DFT results

[r²SCAN0] calcium scandate (Pnma, no. 62): net moment = 0.00 μB per atom
[HSE06+D3] In2SnTe (I-42d, no. 122): calculated band gap = 0.54 eV
[r²SCAN+rVV10] Cu2ZnSnTe3Se (Cm), (021) surface: surface energy = 0.49 J/m²
[the Boltzmann equation for a metal (r²SCAN, scaled by Ziman's formula, with PBEsol's spin-orbit correction)] SrHgAl (Imm2): phonon-limited resistivity at 77 K by Ziman's formula in r2SCAN, with any correction for spin-orbit coupling = 6.16 μΩ cm
[r²SCAN+rVV10, harmonic] CdSnSbAs (Cc, no. 9): lowest phonon among the waves that double the cell (negative if imaginary) by r2SCAN = 31 cm⁻¹, highest phonon at Γ without the LO shift by r2SCAN = 221 cm⁻¹, lowest optical phonon at Γ (negative if imaginary) by r2SCAN = 36 cm⁻¹, mean phonon frequency by r2SCAN = 128 cm⁻¹, zero-point energy by r2SCAN = 23.7 meV per atom, ratio of the lowest phonon gap's upper edge to its lower (1 if there is no gap) by r2SCAN = 1
[r²SCAN+U] ZrVO4 (C2/c, no. 15): density = 5.46 g/cm³
[r2SCAN] Sc2ZrC2 (R-3m, no. 166): volume = 16.3 Å³ per atom
[derived from AMSET without the carriers' screening of phonons (r²SCAN's bands fitted to HSE06's, with spin-orbit coupling), and from the phonons' Boltzmann equation (r²SCAN)] Ge3P4 (P-43m, no. 215): peak figure of merit with electrons at 600 K for the lattice scaled from 300 K = 0.216
[r2SCAN] PbTi3O7 (P21/m, no. 11): bulk modulus = 151 GPa
[r²SCAN's bands fitted to HSE06's (with spin-orbit coupling)] Zn2OS (I-42d, no. 122): band gap of the bands used, in HSE06 with spin-orbit coupling = 2.48 eV
[Boltzmann equation in r²SCAN, with Cd's mass set to 65.4] BiCdO3 (R3, no. 146), temperature: 300, mass of: Cd, mass: 65.4: share of the lattice thermal conductivity that is tunnelling between modes at 300 K by the Boltzmann equation in r2SCAN, with one element's mass changed = 15.00 %, share of the heat-carrying phonons' scattering that is by four-phonon collisions at 300 K by the Boltzmann equation in r2SCAN, with one element's mass changed = 8.0 %, free path beyond which half of the heat is carried at 300 K by the Boltzmann equation in r2SCAN, with one element's mass changed = 48.3 nm, lattice thermal conductivity along a at 300 K by the Boltzmann equation in r2SCAN, with one element's mass changed = 3.05 W/(m K), lattice thermal conductivity along b at 300 K by the Boltzmann equation in r2SCAN, with one element's mass changed = 3.05 W/(m K), lattice thermal conductivity along c at 300 K by the Boltzmann equation in r2SCAN, with one element's mass changed = 2.40 W/(m K)
[r²SCAN+rVV10] ordered Ga0.5Al0.5N (Pna21, no. 33), (210) slab: surface energy = 2.42 J/m²
[r²SCAN+rVV10] La3MgBi5 (P63/mcm, no. 193), (0001) slab: surface energy = 0.71 J/m²
[Meep, on r²SCAN] hexagonal dinickel silicide: wire-grid extinction ratio at 365 nm = 20.4 dB, wire-grid transmittance at 365 nm = 66 %
[Boltzmann equation in r²SCAN+rVV10] Y2PbTe (P4/mmm, no. 123), temperature: 300 (remark: without scattering by electrons; metallic, and in good metals electrons carry most of the heat; the lattice part leaves out scattering by electrons, so may be too high): mean lattice thermal conductivity in r2SCAN with dispersion forces at 300 K = 20.7 W/(m K), lattice thermal conductivity in its worst direction at 300 K by the Boltzmann equation in r2SCAN = 20.41 W/(m K), ratio of the best direction's lattice thermal conductivity to the worst's at 300 K by the Boltzmann equation in r2SCAN = 1.04
[r²SCAN+rVV10] cubic barium tin oxide (Pm-3m, no. 221), (110) slab: surface energy = 1.68 J/m²
[r2SCAN] TaNb2Mo2 (I4/mmm, no. 139): volume = 16.9 Å³ per atom
[r²SCAN+rVV10] Sc3SbTe3 (Pm-3m): volume = 28.0 Å³ per atom
[Boltzmann equation in r²SCAN] HgAl2Te4 (I-4): share of the lattice thermal conductivity that is tunnelling between modes at 300 K by the Boltzmann equation in r2SCAN = 2.40 %, ratio of the best direction's lattice thermal conductivity to the worst's at 300 K by the Boltzmann equation in r2SCAN = 1.03, lattice thermal conductivity in its worst direction at 300 K by the Boltzmann equation in r2SCAN = 1.81 W/(m K), mean width of the phonons, as a share of their frequency, at 300 K by the Boltzmann equation in r2SCAN = 1.42 %, mean lattice thermal conductivity in r2SCAN at 300 K = 1.9 W/(m K)
[isotropic Eliashberg theory in r²SCAN] NdNiPt2Si (P4mm): superconducting temperature by isotropic Eliashberg theory in r2SCAN = 0.0 K
[r²SCAN+rVV10] CdAlSbSe (R3m, no. 160): lattice thermal conductivity along a at 300 K by the Boltzmann equation in r2SCAN = 9.37 W/(m K), lattice thermal conductivity along b at 300 K by the Boltzmann equation in r2SCAN = 9.37 W/(m K), lattice thermal conductivity along c at 300 K by the Boltzmann equation in r2SCAN = 7.72 W/(m K), free path beyond which half of the heat is carried at 300 K by the Boltzmann equation in r2SCAN = 71.8 nm, mean lattice thermal conductivity with one isotope of each element at 300 K by the Boltzmann equation in r2SCAN = 9.01 W/(m K), share of the heat-carrying phonons' scattering that is by four-phonon collisions at 300 K by the Boltzmann equation in r2SCAN = 19.0 %
[Boltzmann equation in r²SCAN] inverse spinel magnesium indium oxide (Imma, no. 74): share of the lattice thermal conductivity that is tunnelling between modes at 300 K by the Boltzmann equation in r2SCAN = 1.48 %, ratio of the best direction's lattice thermal conductivity to the worst's at 300 K by the Boltzmann equation in r2SCAN = 1.19, lattice thermal conductivity in r2SCAN at 300 K in the worst direction = 18.1 W/(m K), mean width of the phonons, as a share of their frequency, at 300 K by the Boltzmann equation in r2SCAN = 1.26 %, mean lattice thermal conductivity at 300 K by the Boltzmann equation in r2SCAN = 19.65 W/(m K)
[r2SCAN] hexagonal pentatantalum trisilicide: volume = 15.9 Å³ per atom [expt.: Ta5Si3 (I4/mcm): volume = 15.76 Å³/atom (diffraction)]
[r²SCAN+rVV10] Na3AlF6 (P21/c): density = 3.10 g/cm³, energy above competing phases = -35 meV/atom, cohesive energy = 4.68 eV/atom [expt.: density = 2.97 g/cm³ (cryolite, 298 K)]
[r²SCAN+rVV10] BaAgSF (P4/nmm, no. 129): density = 5.95 g/cm³, energy above competing phases = -51 meV/atom, cohesive energy = 4.64 eV/atom
[r2SCAN] Bi2TeO6 (P21/c, no. 14), (011) slab: ionization potential = 6.31 eV
[r²SCAN+DMFT at 600 K with no U on the anions, paramagnetic, at long wavelengths] MgNi4O8 (R-3m, no. 166), double counting: following, bands: r2scan, kelvin: 600, wavelength: 633: long-wave refractive index by DMFT = 3.05
[r2SCAN] post-perovskite calcium iridate: volume = 11.3 Å³ per atom [expt.: volume = 11.31 Å³/atom (293 K, diffraction)]
[r2SCAN] ZrTiInN (P-3m1, no. 164) (remark: without scattering by electrons; metallic, and in good metals electrons carry most of the heat; the lattice part leaves out scattering by electrons, so may be too high): lattice thermal conductivity along a at 300 K by the Boltzmann equation in r2SCAN = 17.66 W/(m K), lattice thermal conductivity along b at 300 K by the Boltzmann equation in r2SCAN = 17.66 W/(m K), lattice thermal conductivity along c at 300 K by the Boltzmann equation in r2SCAN = 6.45 W/(m K), mean lattice thermal conductivity with one isotope of each element at 300 K by the Boltzmann equation in r2SCAN = 14.95 W/(m K), lattice thermal conductivity in its best direction at 300 K by the Boltzmann equation in r2SCAN = 17.66 W/(m K)
[r2SCAN] LiY2AlO (P4/mmm): shear modulus = 60 GPa, Young's modulus = 143 GPa
[PBEsol] B2 ScPt: volume = 17.3 Å³ per atom [expt.: volume = 17.48 Å³/atom (diffraction)]
[r²SCAN+U] AgNiF5 (C2/c, no. 15), (100) slab: ionization potential = 8.51 eV